First-principles data

At the r2SCAN level, the point defect S_O (site 1 of 3) in Ba2YCu3O8 (#123) (doped with 6.25% sulfur) shows a lattice constant a of 3.932 Å, a lattice constant c of 11.71 Å, a mean distance from the doped site to its 2 nearest neighbours of 2.157 Å and a change in volume per atom of 5.073 %.
According to vdW-DF-C09, Nb3In (#223) has a volume of 18.3 Å³/atom. In the lab, it shows a volume of 18.64 Å³/atom (diffraction).
According to PET-OMAD-S (machine-learned potential), Hf2WTi2C5 (#160) has a bulk modulus of 263 GPa.
According to LDA, the (100) surface of Y4SeSTe4 (Imm2) (4.4 Å film) has a surface energy of 0.67 J/m2.
At the PBE level, beta-Si3N4 (0001) (film thickness 4.4 Å) shows a calculated smallest direct gap of 1.414 eV. Experiment gives bulk Si3N4 (γ, spinel, Fd-3m) a band gap of 5.05 eV.
At the PBE0@PBE level, the (100) surface of CsCNS (Pnma) (11.9 Å film) shows an ionization potential of 6.65 eV.
According to PBE, the point defect Sn_Al (next to 2 P and 2 Sb) in In2Al2AsPSb2 (#25) (doped with 12.5% tin) has a lattice constant a of 4.364 Å, a lattice constant b of 4.373 Å, a lattice constant c of 12.32 Å, a mean distance from the doped site to its 4 nearest neighbours of 2.789 Å and a change in volume per atom of 2.092 %.
At the PBE level, the point defect Sb_Si in α-quartz SiO2 (#152) (doped with 16.7% antimony) shows a net spin moment of the cell of 1 μB and a largest spin moment on one atom of 0.489 μB.